Computed values

At the PBEsol level, Bi2O2Se [I4/mmm] shows a volume of 18 Å³/atom. In experiments on it, the volume is 18.49 Å³/atom (diffraction).